DFT results

Formula; Symmetry; Method; Computed bandgap energy [eV]; expt.
ZnCo2Fe; Fm-3m, cubic; GGA-PBEsol; 0.00; -
In2SrO4; I4/mmm, tetragonal; r2SCAN+D3(BJ); 1.32; In2SrO4 (orthorhombic, Pnma): band gap = 3.67 eV (powder, diffuse reflectance)